DFT results

- TaW7 [Immm]: r2SCAN atomic volume 16 Å³/atom
- B-O5Ta2: evGW0@r²SCAN theoretical Eg (direct) 5.117 eV [expt.: O5Ta2 (Amm2): band gap = 4.0 eV (powder, diffuse reflectance)]
- orthorhombic SeSn [Pnma], applied [100]–[010] shear of +3.6%: r²SCAN+rVV10 mean nearest-neighbour (NN) spacing 2.754 Å, shortest Se nearest-neighbour distance 2.754 Å, distance from Se to its farthest first-shell neighbor 2.777 Å
- CO2 [I-42d]: GAM bulk elastic modulus 154 GPa [expt.: bulk modulus = 114 GPa (V (partially collapsed β-cristobalite), EOS fit to data up to 120 GPa, XRD equation of state)]
- Hg5S2Te4Zn [P3m1], -1% [1-100] uniaxial strain: PET-OMat-S (machine-learned potential) strain energy 0.355 meV/atom, uniaxial tensile stress (negative in compression) -0.373 GPa
- Hg2LiSe4Tl [I-42m]: PBEsol (remark: without LO-TO splitting) highest optical phonon frequency at Γ 340 cm⁻¹
- PdPt5Zn4 [P4/mmm]: BEEF-vdW atomic volume 15 Å³/atom
- C12H14Cl2N2O8 [P-1], at 4.5 GPa: GW (G0W0 from r²SCAN) theoretical energy band gap 6.0 eV
- Cd4PbS3Te2 [I4/mmm]: r2SCAN atomic volume 25 Å³/atom
- AlCoPtTi [F-43m]: PBEsol (remark: without LO-TO splitting) highest optical phonon frequency at Γ 308 cm⁻¹
- AgAu4Ba2Sb3 [P-4m2], +2.25% axial strain along [110] at fixed cross-section: MVS near-Fermi-level density of states (DOS, window half-width ≈ 0.2 eV) 0.260 states/eV per atom
- CrGa [Fd-3m], keeping the CrAl lattice: r2SCAN mean nearest-neighbour (NN) spacing 2.615 Å, average distance from the Ga site to its 8 nearest neighbors 2.615 Å
- C2TiZr [P-3m1]: r2SCAN theoretical energy band gap 0.0 eV
- body-centered tetragonal NbO2 [I4_1/a]: PBEsol atomic volume 12 Å³/atom [expt.: volume = 11.72 Å³/atom (diffraction)]
- Fe5Pt3 [I-4m2]: MS1 magnetization M 1.9 μB per atom
- C3N3V2W4 [P3m1]: PBEsol+DMFT largest long-lived d-shell local moment in the paramagnetic state 0.148 μB, largest instantaneous d-shell moment m_inst 1.756 μB, quasiparticle mass enhancement factor m*/mb 1.099
- Pb4SSe2Te [C2/m], (001) plane strained biaxially by -0.75%: HSE06 (remark: doubtful: the step to a band edge, which was taken from another method's bands, may not hold here) theoretical energy band gap 0.7 eV
- RbSbSr [P6_3/mmc]: PBEsol (remark: doubtful) mean clamped-ion dielectric constant 9.002, directionally averaged long-wavelength refractive index 3.000
- S [P3_221], (11-20) plane strained biaxially by +1.5%: HSE06+D3 theoretical Eg (direct) 3.495 eV, orientationally averaged effective hole mass (harmonic average) 1.584 mₑ, strain energy 2.416 meV/atom, mean in-plane normal stress in the tension-positive convention 1.041 GPa
- OPb [Fm-3m], keeping the BaO lattice: optPBE-vdW Voigt–Reuss–Hill shear modulus 23.01 GPa, Hill-averaged Young's modulus 57.30 GPa, elastic stiffness constant C11 54.98 GPa, elastic stiffness constant C12 28.74 GPa, elastic stiffness constant C44 33.51 GPa, ν_VRH 0.245
- AgBiS [P1]: PBEsol lowest q = 0 optical phonon frequency ν_opt (minus sign if imaginary) 33.47 cm⁻¹
- CdNa2O4Pb [P2/m]: HSE06 theoretical energy band gap 2.0 eV
- Hg2MgSe6Zn3 [Cm]: mBJ effective mass of electrons 0.18 mₑ
- Al3Bi2P [P4/mmm]: r²SCAN+rVV10 theoretical energy band gap 0.0 eV
- Cr2CuRh [P4/mmm]: HSE12 theoretical energy band gap 0.0 eV
- GdMg2Pd [I4/mmm]: LDA+U (remark: doubtful: it relaxed to a cell whose proportions differ from the given one's by over 8%) magnetization M 0.0 μB per atom
- AgLa3Mg3Pt2 [P-62m]: PET-OMat-S (machine-learned potential) lowest q = 0 optical phonon frequency ν_opt (minus sign if imaginary) 61.43 cm⁻¹
- Ga5N3O3 [Pmm2]: evGW0@r²SCAN theoretical Eg (direct) 3.732 eV
- AlFeSn [I4mm], keeping the FeGaAl lattice: PBEsol mean nearest-neighbour (NN) spacing 2.459 Å, average distance from the Sn site to its 14 nearest neighbors 2.742 Å
- C15H10O2 [P-1]: HSE06+D3(BJ) atomic volume 9 Å³/atom [expt.: volume = 9.78 Å³/atom (296 K, diffraction)]
- As3SbTe6 [P2_1/m]: PET-MAD-S 1.6 (machine-learned potential) lowest q = 0 optical phonon frequency ν_opt (minus sign if imaginary) 18.73 cm⁻¹
- MgCd3Zn2Se6 [P3m1]: r2SCAN atomic volume 26 Å³/atom